DFT results

PW91 predicts that trigonal As2 Ca1 Zn2(10$\bar{1}$1) surface (P$\bar{3}$m1, #164) (6.4 Å film) has a calculated band gap of 1.16 eV.
When S1 Se1 W1 (P3m1) is measured, the optical gap is 1.84 eV (film, 1 layer, photoluminescence band centre). HSE06@PBE gives an isolated sheet of trigonal S1 Se1 W1 (P$\bar{3}$m1, #164) (1 layer) a calculated band gap of 2.37 eV.
PBE predicts that the (11-20) surface of HgCd2S2Se (P3m1) (6.4 Å film) has a calculated band gap of 1.32 eV.
Experimentally, bulk CuI (γ, cubic, F-43m) has a band gap of 3.12 eV (direct, at low temperature). PBEsol+D3(BJ) predicts that an isolated sheet of trigonal copper iodide (CuI) (P3m1, #156) (1 layer) has a calculated band gap of 2.53 eV.
HSEsol predicts that diamond-cubic germanium has a calculated band gap of 0.26 eV.
PBE predicts that a (001)-oriented slab of titanium digermanide (TiGe$_2$) (about 11 Å thick, with Si for the outermost Ti) has a calculated band gap of 0.00 eV.
HSE06 gives Zn2Ni2TiSiO8 (Imm2) a calculated band gap of 4.45 eV.
r2SCAN predicts that cubic Sb1 Sn1 Ta6 (Pm$\bar{3}$, #200) has a calculated band gap of 0.00 eV.